| Formula | Space group | System | Method | Remark | Result | experiment |
|---|---|---|---|---|---|---|
| AuInSn (11-20) | #166 | 7.0 Å thick | r2SCAN+SOC | doubtful | density of states within about 0.2 eV of the Fermi energy 0.431 states/eV per atom | - |
| FeNiB2 | - | (010) film, about 7 Å thick (on the ordered crystal's own axes) | PBE+rVV10L | - | density of states within about 0.2 eV of the Fermi energy 0.550 states/eV per atom; spin polarization near E_F -17.94 %; largest local spin magnetic moment μ_spin 1.974 μB | - |
| Al2PAs | P3m1 | neutral P-on-Al antisite (next to 3 As and 1 P), under +1.2% of biaxial strain in the (0001) plane, 36-atom cell, from the pure elements | MACE-MPA-0 (machine-learned potential) | - | formation energy E_f 1.90 eV | - |
| ZrTiN2 | R-3m | (11-20) surface, 9.3 Å film | GGA-PBEsol | - | surface energy per unit area 2.79 J/m^2 | - |
| 3R-MoTe2 | - | - | r2SCAN+rVV10 | - | formation energy per atom -0.30 eV/atom | MoTe2 (P21/m): formation enthalpy -84 kJ/mol (powder, 298.15 K, quoted from O'Hare and Hope) |
| ThAgPO | #129 | neutral fluorine interstitial defect, cell size N_atoms = 32 | r²SCAN | - | density of states within about 0.4 eV of the Fermi energy 0.210 states/eV per atom | - |
| ZrTaN2 | #12 | - | PET-MAD-S 1.6 (machine-learned potential) | - | V/N 11.3 Å^3/atom | - |
| Cd2In3GaS8 | #5 | - | GGA-PBEsol | - | calculated bandgap 0.89 eV | - |